monoclinic TiZrTe4 (P2/m, #10) (+1.2% axial strain in the [010] direction) was studied in rev-vdW-DF2 (remark: doubtful), where its D(E) averaged from about 0.2 eV below to about 0.2 eV above EF equals 0.384 states/eV per atom.

Within DFT-PBEsol, monoclinic InGa3N4 (Cm, #8) is found to have a volume per atom of 12.3 Å^3/atom.

trigonal HfV4S5Se5 (P3m1, #156) was studied in PBE+D3(BJ) (remark: doubtful), where its D(E) averaged from about 0.4 eV below to about 0.4 eV above EF equals 0.600 states/eV per atom and its near-EF spin polarization equals 33.91 %.

monoclinic V3Se4 (C2/m, #12) (spin polarisation off) was studied in DFT-PBEsol, where its volume per atom equals 16.7 Å^3/atom. As measured, V3Se4 (C2/m) has a volume of 18.24 Å³/atom (diffraction).